{"compound": "SrZn(OH)4·H2O", "space_group": "No. 2", "method": "r2SCAN", "one-dimensional rms displacement of Sr atoms at 298 K [Å]": 0.118, "one-dimensional rms displacement of Zn atoms at 298 K [Å]": 0.123, "one-dimensional rms displacement of O atoms at 298 K [Å]": 0.134, "one-dimensional rms displacement of H atoms at 298 K [Å]": 0.190}
{"compound": "copper indium tin sulfide CuInSnS4", "space_group": "No. 74", "expt.": "CuInSnS4 (I-4): band gap 1.4 eV (nanostructure, UV-vis absorption)", "method": "r2SCAN", "theoretical minimum direct band gap with spin-orbit coupling [eV]": 0.81}
{"compound": "hafnium palladium indium antimonide Hf2Pd2InSb", "space_group": "No. 122", "method": "r2SCAN", "electronic part of the relative permittivity (ε_el)": 18.5, "lattice contribution to the static dielectric constant": 4.11, "refractive index n": 4.30, "Δn": 0.013, "reflectance R (hν < E_g)": 0.388, "electronic polarizability [Å³ per formula unit]": 25.8}
{"compound": "bismuth copper fluoride BiCu2F6", "space_group": "No. 12", "method": "r2SCAN", "density of states at the Fermi level with spin-orbit coupling [per eV per atom]": 0.35}
{"compound": "wurtz-kesterite Ag2CdSnS4", "method": "HSE06 + SOC", "conductivity-to-relaxation-time ratio (undoped, most conductive direction, 900 K) [×10¹⁸ per Ω m s]": 0.00037, "second-largest principal value of intrinsic σ/τ at 900 K [×10¹⁸ per Ω m s]": 0.00033, "σ_3/τ (undoped, 900 K) [×10¹⁸ per Ω m s]": 0.00033}
{"compound": "CaCrO4", "space_group": "I41/amd", "system": "at 600 K", "method": "r2SCAN", "50% thermal conductivity accumulation frequency [cm-1]": 72, "90% thermal conductivity accumulation frequency [cm-1]": 194}
{"compound": "Al5Sb3Te3", "space_group": "No. 25", "system": "mobile holes (h⁺)", "method": "r²SCAN + SOC", "remark": "The undoped crystal's own electrons and holes change the coefficient by 10 μV/K or more up to 10¹⁸ per cm³ at 900 K, and the second set's often at heavier doping and lower temperature too. Those values hang on the gap, and on giving electrons and holes the same relaxation time. r2SCAN usually makes a gap too narrow. HSE06 gives these bands a gap of 1.43 eV", "thermopower S with 1e+18 carriers/cm³ at 600 K [μV K⁻¹]": 580, "thermopower S with 1e+19 carriers/cm³ at 600 K [μV K⁻¹]": 382, "thermopower S with 1e+20 carriers/cm³ at 600 K [μV K⁻¹]": 188, "thermopower S with 1e+21 carriers/cm³ at 600 K [μV K⁻¹]": 39}
{"compound": "strontium ruthenium oxide SrRu3O9", "space_group": "No. 11", "system": "evaluated at temperature T = 600 K", "method": "r2SCAN", "lattice contribution to the thermal conductivity [W/(m K)]": 3.5, "lattice thermal conductivity κ_pure of isotopically pure material [W/(m K)]": 3.5, "lattice thermal conductivity at a grain size of 100 nm [W/(m K)]": 2.9, "lattice component of thermal diffusivity [mm²/s]": 1.1, "C_V/V [MJ/(m³ K)]": 3.15, "heat-capacity-weighted relative anharmonic linewidth (% of phonon frequency)": 4.9}
{"compound": "BaP3", "space_group": "P21/c", "system": "at 600 K", "method": "r²SCAN+rVV10", "median MFP of heat-carrying phonons [nm]": 13, "median speed of heat-carrying phonons [km/s]": 2.2, "median lifetime of heat-carrying phonons [ps]": 5.0}
{"compound": "LiFeO2", "space_group": "Pna21", "method": "r²SCAN+U", "F_vib(50 K) [meV atom⁻¹]": 72, "F_vib(100 K) [meV atom⁻¹]": 71, "F_vib(200 K) [meV atom⁻¹]": 64, "F_vib(298 K) [meV atom⁻¹]": 50, "F_vib(600 K) [meV atom⁻¹]": -27, "F_vib(1000 K) [meV atom⁻¹]": -184}
{"compound": "Cs2RbPaSe4", "space_group": "P2/m", "method": "r²SCAN+rVV10", "high-frequency edge of the phonon DOS [cm-1]": 242, "ω_LO,max at Γ [cm-1]": 242, "average phonon frequency ⟨ω⟩ [cm-1]": 98, "Θ_D from the first moment of the phonon DOS [K]": 188, "largest gap in the phonon spectrum [cm-1]": 0, "energy of zero-point lattice vibrations [meV atom⁻¹]": 18.3}
{"compound": "WMoTe4", "space_group": "P-6m2", "system": "at 600 K", "method": "r²SCAN+rVV10", "lattice contribution to the thermal conductivity [W/(m K)]": 8.4, "lattice thermal conductivity κ_pure of isotopically pure material [W/(m K)]": 8.6, "lattice thermal conductivity at a grain size of 100 nm [W/(m K)]": 5.3, "lattice component of thermal diffusivity [mm²/s]": 5.3, "C_V/V [MJ/(m³ K)]": 1.59, "heat-capacity-weighted relative anharmonic linewidth (% of phonon frequency)": 0.82}
{"compound": "gadolinium indium oxide Gd3InO6", "space_group": "No. 148", "system": "evaluated at temperature T = 300 K", "method": "r2SCAN", "median MFP of heat-carrying phonons [nm]": 120, "median speed of heat-carrying phonons [km/s]": 2.6, "median lifetime of heat-carrying phonons [ps]": 39}
{"compound": "lanthanum magnesium niobium oxide La2MgNbO6", "space_group": "No. 14", "method": "r2SCAN", "F_vib(50 K) [meV atom⁻¹]": 57, "F_vib(100 K) [meV atom⁻¹]": 56, "F_vib(200 K) [meV atom⁻¹]": 45, "F_vib(298 K) [meV atom⁻¹]": 27, "F_vib(600 K) [meV atom⁻¹]": -68, "F_vib(1000 K) [meV atom⁻¹]": -249}
{"compound": "antiperovskite Y3AlC", "system": "n-type conduction", "method": "r²SCAN + SOC", "remark": "The undoped crystal's own electrons and holes change the coefficient by 10 μV/K or more up to 10²⁰ per cm³ at 300 K, up to 10²⁰ at 600 K and up to 10²¹ at 900 K, and the second set's often at heavier doping and lower temperature too. Those values hang on the overlap, and on giving electrons and holes the same relaxation time. r2SCAN can close a real gap. HSE06 gives these bands no gap", "thermopower S with 1e+18 carriers/cm³ at 300 K [μV K⁻¹]": -34, "thermopower S with 1e+19 carriers/cm³ at 300 K [μV K⁻¹]": -36, "thermopower S with 1e+20 carriers/cm³ at 300 K [μV K⁻¹]": -47, "thermopower S with 1e+21 carriers/cm³ at 300 K [μV K⁻¹]": -35}
{"compound": "Cu2CdSiTe2S2", "space_group": "No. 5", "method": "r2SCAN", "remark": "signs depend on the cell's orientation", "piezoelectric stress coefficient e34 [C m⁻²]": -0.09, "piezoelectric stress coefficient e36 [C m⁻²]": -0.10}